GaAl3N4 in P3m1, no. 156, +0.75% uniaxial strain along [0001]
functional: DFT (r2SCAN)
V/N: 10.7 A^3/atom

MgHfSiO5 in Cc, no. 9, at 8 GPa
functional: DFT (r2SCAN)
V/N: 11.4 A^3/atom

Na2CuAs in Cmcm, no. 63
functional: DFT (LDA)
V/N: 19.4 A^3/atom

RbHS in P21/m, +1.5% biaxial strain in the (010) plane
functional: DFT (PBEsol)
V/N: 25.9 A^3/atom

Ti3Ru3C2N4 in P3m1, no. 156
functional: optPBE-vdW
V/N: 10.3 A^3/atom

zinc telluride in Pnma, no. 62
functional: DFT (PBEsol)
remark: doubtful: the cell may not be fully relaxed
V/N: 32.2 A^3/atom
lab value: ZnTe (F-43m): volume 28.22 Å³/atom (diffraction)

SnPtS2Se2 in C2, no. 5
functional: DFT (PBEsol)
V/N: 23.7 A^3/atom

WC-type ruthenium monoboride, +2.4% biaxial strain in the (11-20) plane
functional: PET-OMAD-S (machine-learned potential)
V/N: 10.2 A^3/atom